Calculations on a substitutional Zn impurity at the In site (site 3 of 3) in rhombohedral indium gallium oxide (In3GaO6) (R3) (substituted fraction x = 1/12) with PBEsol yield a lattice parameter a of 5.372 Å, a length of lattice vector c of 14.20 Å, an average distance from the dopant site to its 6 nearest neighbors of 2.140 Å and a volumetric strain based on volume per atom of -0.933 %.
Calculations on orthorhombic V2Nb2CN3 (Imm2) with r2SCAN yield a lattice parameter a of 2.887 Å, a b lattice parameter of 11.03 Å and a length of lattice vector c of 4.968 Å.
With PBEsol, we obtain for antifluorite K2PtCl6 (Fm-3m) a lattice parameter a of 9.712 Å, a ρ of 3.524 g cm⁻³, a mean NN distance of 2.564 Å and a minimum atomic pair distance r_min of 2.316 Å. In the lab, it shows a = 9.73 Å (K2PtCl6 type) and a density of 3.499 g/cm³ (cubic, 297 K).
Calculations on a substitutional Cd impurity at the Ga site in trigonal copper gallium aluminum oxide (Cu2GaAlO4) (P-3m1) (substituted fraction x = 1/4) with PBEsol yield a lattice parameter a of 2.963 Å, a length of lattice vector c of 11.38 Å, an average distance from the dopant site to its 6 nearest neighbors of 2.165 Å and a volumetric strain based on volume per atom of 3.627 %.
With PBEsol, we obtain for rhombohedral Hf2CN (R-3m) (biaxially strained by -0.5% in the (0001) plane ({111} in cubic notation)) a lattice parameter a of 3.206 Å and a length of lattice vector c of 31.57 Å.
Calculations on ferroelectric NbLiO3 (R3c) with PBE yield a lattice parameter a of 5.190 Å, a length of lattice vector c of 14.02 Å, a ρ of 4.506 g cm⁻³, a mean NN distance of 1.924 Å and an average nearest-neighbor distance around Nb (CN = 3) of 1.884 Å. Experiment gives NbLiO3 (R3c) a = 5.147, c = 13.856 Å (trigonal R3c, 298 K) and a density of 4.64 g/cm³ (298 K).
With rev-vdW-DF2, we obtain for orthorhombic PdSeS (Pca21) a lattice parameter a of 5.772 Å, a b lattice parameter of 5.676 Å and a length of lattice vector c of 7.430 Å.
Calculations on a substitutional Sb impurity at the Si site in orthorhombic ZnMgSiO4 (Imma) (substituted fraction x = 1/4) with PBE yield a lattice parameter a of 5.860 Å, a b lattice parameter of 5.971 Å, a length of lattice vector c of 8.384 Å, an average distance from the dopant site to its 4 nearest neighbors of 2.013 Å and a volumetric strain based on volume per atom of 6.352 %.
Calculations on a substitutional Zn impurity at the Al site in trigonal gallium aluminum arsenide (GaAlAs2) (P3m1) (doped at 1 in 9, biaxially strained by -0.8% in the (0001) plane) with PBEsol yield a lattice parameter a of 3.979 Å, a length of lattice vector c of 6.638 Å, an average distance from the dopant site to its 4 nearest neighbors of 2.423 Å and a volumetric strain based on volume per atom of 0.180 %.
With r2SCAN, we obtain for Zn substituting for Al in LaAlO3 (Imma) (12.5% Zn) a lattice parameter a of 5.379 Å, a b lattice parameter of 7.602 Å, a length of lattice vector c of 5.413 Å, an average distance from the dopant site to its 6 nearest neighbors of 2.008 Å and a volumetric strain based on volume per atom of 1.744 %.
With PBE, we obtain for a substitutional Cu impurity at the Mn site (next to 1 Mg, 1 Mn and 6 Te) in trigonal magnesium manganese telluride (MgMn2Te3) (P-3m1) (substituted fraction x = 1/12) a lattice parameter a of 4.158 Å, a length of lattice vector c of 19.83 Å, an average distance from the dopant site to its 8 nearest neighbors of 2.960 Å and a volumetric strain based on volume per atom of -0.935 %.
Calculations on a substitutional Nb impurity at the Ti site (site 1 of 3) in monoclinic hafnium titanium oxide (HfTi3O8) (Cm) (16.7% Nb doping) with PBE yield a lattice parameter a of 10.68 Å, a b lattice parameter of 3.906 Å, a length of lattice vector c of 7.758 Å, an average distance from the dopant site to its 6 nearest neighbors of 1.998 Å and a volumetric strain based on volume per atom of 1.744 %.
Calculations on Si substituting for Al in Ga2Al2SbAs3 (Fmm2) (1 in 8) with PBEsol yield a lattice parameter a of 8.172 Å, a b lattice parameter of 8.279 Å, a length of lattice vector c of 11.47 Å, an average distance from the dopant site to its 4 nearest neighbors of 2.466 Å and a volumetric strain based on volume per atom of -0.005 %.
With PBEsol, we obtain for a substitutional C impurity at the P site (next to 2 Al and 2 Ga) in monoclinic Al3Ga3N4P2 (Cm) (16.7% C doping) a lattice parameter a of 12.48 Å, a b lattice parameter of 3.286 Å, a length of lattice vector c of 7.969 Å, an average distance from the dopant site to its 4 nearest neighbors of 1.952 Å and a volumetric strain based on volume per atom of -3.386 %.
With PBE, we obtain for Ga5AlP4As2 (P3m1) a lattice parameter a of 3.948 Å and a length of lattice vector c of 19.64 Å.
With r2SCAN, we obtain for Ba substituting for Ca in CaPtSi3 (I4mm) (1 in 5) a lattice parameter a of 4.277 Å, a length of lattice vector c of 9.859 Å, an average distance from the dopant site to its 17 nearest neighbors of 3.310 Å and a volumetric strain based on volume per atom of 2.516 %.
Calculations on alpha-Si3N4 (P31c) with PBE yield a lattice parameter a of 7.809 Å and a length of lattice vector c of 5.660 Å. Experimentally, it has a = 7.759, c = 5.613 Å (α).
With PBE+D3(BJ), we obtain for P substituting for S (next to 3 Pt) in SnPtS2Se2 (P3m1) (1 in 8) a lattice parameter a of 3.735 Å, a length of lattice vector c of 10.39 Å, an average distance from the dopant site to its 3 nearest neighbors of 2.393 Å and a volumetric strain based on volume per atom of -1.472 %.
With LDA, we obtain for C substituting for N (next to 6 Mo) in WMo3N4 (P-6m2) (1 in 16) a lattice parameter a of 2.828 Å, a length of lattice vector c of 11.29 Å, an average distance from the dopant site to its 6 nearest neighbors of 2.141 Å and a volumetric strain based on volume per atom of 0.217 %.
Calculations on a substitutional Au impurity at the Ge site in a sheet of GeBiSbTe4 (substituted fraction x = 1/4) with PBEsol yield a lattice parameter a of 4.210 Å, a distance between the outermost atomic planes of 11.00 Å, an average distance from the dopant site to its 3 nearest neighbors of 2.671 Å and a per-atom area change ΔA/A_0 of -0.351 %.
With PBE, we obtain for SnPbGe2 (R3m) a lattice parameter a of 4.466 Å, a length of lattice vector c of 21.88 Å, a ρ of 6.210 g cm⁻³, a mean NN distance of 2.713 Å and a minimum atomic pair distance r_min of 2.691 Å.
Calculations on a substitutional S impurity at the Se site (6-fold site) in rhombohedral silver chromium selenide (AgCrSe2) (R3m) (substituted fraction x = 1/14) with PBE yield a lattice parameter a of 3.737 Å, a length of lattice vector c of 21.02 Å, an average distance from the dopant site to its 6 nearest neighbors of 2.550 Å and a volumetric strain based on volume per atom of -1.234 %.
Calculations on a substitutional C impurity at the P site (next to 1 Al and 3 Ga) in monoclinic Ga4Al2P3As3 (Cm) (substituted fraction x = 1/9) with PBE yield a lattice parameter a of 6.777 Å, a b lattice parameter of 11.74 Å, a length of lattice vector c of 6.510 Å, an average distance from the dopant site to its 4 nearest neighbors of 2.047 Å and a volumetric strain based on volume per atom of -2.843 %.
Calculations on rhombohedral GeBi2Te4 (R-3m) with rVV10 yield a lattice parameter a of 4.431 Å and a length of lattice vector c of 41.90 Å. Measurements on it find a = 4.328, c = 41.358 Å (powder XRD).
With PBEsol, we obtain for a substitutional Nb impurity at the Ta site in M-type TaLuO4 (C2/c) (substituted fraction x = 1/4) a lattice parameter a of 6.893 Å, a b lattice parameter of 10.79 Å, a length of lattice vector c of 5.019 Å, an average distance from the dopant site to its 4 nearest neighbors of 1.898 Å and a volumetric strain based on volume per atom of -0.070 %.
With r2SCAN, we obtain for a substitutional In impurity at the Sn site (site 1 of 5) in orthorhombic tin germanide (SnGe) (Imm2) (20% In doping) a lattice parameter a of 4.191 Å, a b lattice parameter of 4.328 Å, a length of lattice vector c of 31.68 Å, an average distance from the dopant site to its 4 nearest neighbors of 2.750 Å and a volumetric strain based on volume per atom of -0.507 %.
With PBEsol, we obtain for a substitutional Al impurity at the Co site (site 7 of 7) in trigonal Rh-Co-Ag compound Rh2Co7Ag3 (P3m1) (4.76% Al doping) a lattice parameter a of 2.630 Å, a length of lattice vector c of 25.47 Å, an average distance from the dopant site to its 12 nearest neighbors of 2.649 Å and a volumetric strain based on volume per atom of 0.547 %.
With PBE, we obtain for monoclinic HgCd5S3Te3 (Pm) a lattice parameter a of 7.676 Å, a b lattice parameter of 4.454 Å and a length of lattice vector c of 10.86 Å.
Calculations on a substitutional Si impurity at the As site (site 5 of 5) in orthorhombic indium gallium aluminum arsenide (InGa3AlAs5) (Imm2) (10% Si doping) with PBE yield a lattice parameter a of 4.106 Å, a b lattice parameter of 4.095 Å, a length of lattice vector c of 29.37 Å, an average distance from the dopant site to its 4 nearest neighbors of 2.434 Å and a volumetric strain based on volume per atom of -0.438 %.
With r2SCAN, we obtain for a substitutional F impurity at the H site in fcc NbH2 (substituted fraction x = 1/16) a lattice parameter a of 4.617 Å, an average distance from the dopant site to its 4 nearest neighbors of 2.221 Å and a volumetric strain based on volume per atom of 4.856 %.
Calculations on a substitutional Sb impurity at the Ge site (site 1 of 3) in trigonal SnSi2Ge3 (P3m1) (substituted fraction x = 1/12) with PBEsol yield a lattice parameter a of 4.090 Å, a length of lattice vector c of 10.01 Å, an average distance from the dopant site to its 4 nearest neighbors of 2.644 Å and a volumetric strain based on volume per atom of 2.050 %.
Calculations on a substitutional Ge impurity at the Al site in rhombohedral AlGaNP (R3m) (substituted fraction x = 1/7) with PBE yield a lattice parameter a of 3.568 Å, a length of lattice vector c of 17.53 Å, a mean shortest interatomic distance from the doping site of 1.933 Å and a volumetric strain based on volume per atom of 1.029 %.